First-principles data

lithium magnesium phosphate (LiMgPO4) (R3) / a hybrid's calculation of manganese's light (HSE06 ΔSCF on r2SCAN+U's structure, scaled to measurement) / emission energy E_em of Mn²⁺: 2.35 eV
calcium tetrafluoroborate (Ca(BF4)2) (I41/acd) / a hybrid's calculation of manganese's light (HSE06 ΔSCF on r2SCAN+U's structure, scaled to measurement) / emission energy E_em of Mn²⁺: 2.54 eV